Computed values

| crystal | space group | system | experiment | functional | remark | result |
|---|---|---|---|---|---|---|
| CaMg5As4 | #164 | -1.5% (10-10) biaxial strain | - | hybrid DFT (HSE06) | - | length of lattice vector c 13.63 Å; mass per unit volume 3.505 g/cm^3; mean distance to the closest neighbouring atom 2.681 Å; min. Ca–1NN distance 3.030 Å; d_max from Ca to its first coordination shell 3.075 Å; out-of-plane strain normal to (10-10) 1.148 % |
| LaInO3 | P63/mmc | -1% uniaxial strain along [11-20] | - | DFT (r2SCAN) | - | length of lattice vector c 12.37 Å; mass per unit volume 6.401 g/cm^3; mean distance to the closest neighbouring atom 2.171 Å; min. La–1NN distance 2.427 Å; d_max from La to its first coordination shell 2.436 Å; mean transverse strain ε_trans 0.350 % |
| BeO | P42/mnm | +4.5% uniaxial strain along [100] | unstrained BeO (tetragonal, rutile-like, P42/mnm): c = 2.74 Å (high-temperature phase, above 2050-2150 C); unstrained BeO (β, tetragonal, P42/mnm): density 2.69 g/cm³ (theoretical density, high-temperature phase) | DFT (r2SCAN) | - | length of lattice vector c 2.666 Å; mass per unit volume 2.855 g/cm^3; mean distance to the closest neighbouring atom 1.622 Å; min. Be–1NN distance 1.622 Å; d_max from Be to its first coordination shell 1.711 Å; mean transverse strain ε_trans -1.056 % |
| CaLa2Zn | #123 | -1.6% (100) biaxial strain | - | DFT (r2SCAN) | - | length of lattice vector c 8.948 Å; mass per unit volume 4.769 g/cm^3; mean distance to the closest neighbouring atom 3.347 Å; min. Zn–1NN distance 3.194 Å; d_max from Zn to its first coordination shell 3.194 Å; out-of-plane strain normal to (100) 1.359 % |
| In3S | #166 | - | - | DFT (r2SCAN) | doubtful: two programs disagree under PBEsol | length of lattice vector c 23.19 Å |
| CdSiP2 chalcopyrite | - | -1% (100) biaxial strain | unstrained CdSiP2 (I-42d): a = 5.68, c = 10.44 Å; unstrained CdSiP2 (chalcopyrite, I-42d): density 4 g/cm³ | DFT (r2SCAN) | - | length of lattice vector c 10.38 Å; mass per unit volume 3.997 g/cm^3; mean distance to the closest neighbouring atom 2.326 Å; min. Cd–1NN distance 2.558 Å; d_max from Cd to its first coordination shell 2.561 Å; out-of-plane strain normal to (100) 0.989 % |
| TeSe2 | #166 | uniaxially strained by +1.5% along [1-100] | - | HSE06+D3 | - | length of lattice vector c 19.03 Å; mass per unit volume 5.574 g/cm^3; mean distance to the closest neighbouring atom 2.792 Å; min. Te–1NN distance 2.792 Å; d_max from Te to its first coordination shell 2.799 Å; mean transverse strain ε_trans -0.392 % |
| Cs2CaCl2I2 | #139 | uniaxially strained by +3% along [100] | - | DFT (r2SCAN) | - | length of lattice vector c 19.08 Å; mass per unit volume 3.573 g/cm^3; mean distance to the closest neighbouring atom 3.131 Å; min. Cs–1NN distance 3.703 Å; d_max from Cs to its first coordination shell 3.968 Å; mean transverse strain ε_trans -0.629 % |